Calculations on In₂STe₂ (Imm2) with DD-r2SCANH yield a theoretical Eg of 2.0 eV.
Calculations on Rb₆OSe₂ (P3̄m1) with r2SCAN0 yield a theoretical Eg of 3.5 eV.
With HSE06+D3(BJ), we obtain for ZrTeSe (P3̄m1) (same cell size and shape as PdTeSe) a theoretical Eg of 0.0 eV.
With vdW-DF3-opt1, we obtain for ZrHfSe₂Te₂ (P2/m) ([100] axis strained uniaxially by +3%) a theoretical Eg of 0.0 eV.
Calculations on CdMnSSe (Pmm2) with HSE06 hybrid DFT yield a theoretical Eg of 1.6 eV.
Calculations on Cd₂HgZn₂Te₅ (R3m) with HSE06 hybrid DFT yield a theoretical Eg of 1.1 eV.
With GGA-PBEsol, we obtain for ScAl₃N₄ (P4̄3m) a theoretical Eg of 3.2 eV.
In experiments on unstrained YVO4 (zircon, I41/amd), the band gap is 3.8 eV (single crystal, optical absorption and reflectance). Calculations on scheelite-type YVO4 (I41/a) (-3% uniaxial strain along [001]) with optB88-vdW yield a theoretical Eg of 2.8 eV.
Calculations on C₄H₈N₂O₄ (C2/m) (4 GPa) with HSE06+D3 yield a theoretical Eg of 4.4 eV.
Calculations on PbHfSe₃ (Amm2) with CAM-B3LYP yield a theoretical Eg of 3.2 eV.
Calculations on Mg₂RhIn (Cmcm) (shear strain of +3.6% between the [001] and [010] directions) with r2SCAN meta-GGA yield a theoretical Eg of 0.0 eV.
With GGA-PBEsol, we obtain for NiPbH₆ (R3̄m) ((101̄0) in-plane biaxial strain of -2.4%) a theoretical Eg of 1.9 eV.
Calculations on RbYIn2Br6 (R3) (-0.8% biaxial strain in the (10-10) plane) with revPBE0 yield a theoretical Eg of 4.9 eV.
With vdW-DF3-opt2, we obtain for Fe₃Ir (P6₃/mmc) ((0001) in-plane biaxial strain of +1.5%) a theoretical Eg of 0.0 eV.
With HSE06 hybrid DFT, we obtain for GaAl₄P₂As₃ (R3m) a theoretical Eg of 1.9 eV.
Calculations on Al₄Ge₄Te₃S (Pm) (same cell size and shape as Ga₄Ge₄Te₃S) with HSE06+D3(BJ) yield a theoretical Eg of 1.2 eV.
Calculations on HfTi₇O₁₆ (P1) with evGW0@r2SCAN yield a theoretical Eg of 4.2 eV.
When unstrained TiB2 (P6/mmm) is measured, the band gap is 0 eV (a metal, no gap). With v2-sregTM, we obtain for AlB2-type TiB2 (P6/mmm) (+3.6% uniaxial strain along [11-20]) a theoretical Eg of 0.0 eV.
With GGA-PBEsol, we obtain for lithium iron(III) oxide (I4₁/amd) (up-up-down-down spin configuration) a theoretical Eg of 0.0 eV.
Calculations on As2S2Te (R3m) with optB88-vdW yield a theoretical Eg of 0.7 eV.
Calculations on SrSbAsO₆ (P312) with TASK yield a theoretical Eg of 4.8 eV.
With r2SCAN meta-GGA, we obtain for Cd₃Sn₂Se₂Te₃ (C2/m) ((001) in-plane biaxial strain of -0.75%) a theoretical Eg of 0.0 eV.
Calculations on Cs₂PtC₆N₆ (P3̄1m) with GW (G0W0 from HSE06) yield a theoretical Eg of 9.8 eV.
With HSE06 hybrid DFT, we obtain for LiVOsSn (F4̄3m) a theoretical Eg of 0.8 eV.
Calculations on AuGaS₂ (I4̄2d) with SCAN0 yield a theoretical Eg of 1.8 eV.
Calculations on Ir₅GaAl₄ (P4/mmm) with SOGGA yield a theoretical Eg of 0.0 eV.
Calculations on Hf₃Zr₂TaN₆ (P3m1) with HSE06 hybrid DFT yield a theoretical Eg of 0.0 eV.
With Hartree-Fock, we obtain for SnCd3STe3 (P3m1) a theoretical Eg of 5.4 eV.
With GGA-PBEsol, we obtain for Ca5Te4Se (C2/m) a theoretical Eg of 1.3 eV.
With r2SCAN+rVV10, we obtain for MoSn₄C₅ (P3m1) a theoretical Eg of 0.0 eV.
With HSE06 hybrid DFT, we obtain for Ta₄Ir₅P₅ (I4̄) a theoretical Eg of 1.7 eV.
Calculations on Li₄SrAs₂ (R3̄m) with DD-r2SCANH yield a theoretical Eg of 1.8 eV.